Simulation summary

DFT (r2SCAN) gives Si substituting for Ga in NbCr4Ga in F-43m (1 in 4) an energy of substitution of -0.2 eV.
r2SCAN+SOC predicts that PtCu4 in #139 (remark: doubtful: it includes the strain energy of another functional's geometry) has a formation enthalpy of -0.1 eV per atom.
DFT (r2SCAN) gives the (110) surface of Ca3Ag2Zn in P4/mmm (5.1 Å film) an average distance from each atom to its closest neighbor of 2.987 Å, a film thickness t from the outermost nuclear positions of 2.928 Å and a shortest interatomic distance of 2.977 Å.
hybrid DFT (HSE06) gives the (1 1 0) PdNi4 surface in #139 (film thickness 9.0 Å) (remark: doubtful: the cells may be in different spin or electronic states, so their differences needn't come from the stated change) a net spin moment of 0.8 μB/atom.
SevenNet-0 (machine-learned potential) gives forsterite (Mg2SiO4) in Pnma a V/N of 11 Å^3/atom. As measured, Mg2SiO4 (Pnma) has a volume of 10.34 Å³/atom (diffraction).
MGGAC gives Sn at the Sc position (site 2 of 2) in cubic Sc2O3 in #206 (1 out of 16) a calculated width of the largest electronic gap close to EF of 3.728 eV and a calculated energy gap between occupied and unoccupied states of 0.463 eV. In the lab, undoped Sc2O3 (cubic, Ia-3) shows a band gap of 6.0 eV.
HISS predicts that the (0 0 1) Ti6Ru5Ir surface in #71 (film thickness 12.9 Å) has a calculated Eg of 0.0 eV.
DFT-PBEsol predicts that Te at the Se position in Cd3S2Se in #43 (1 out of 4) has an energy of substitution of 0.5 eV.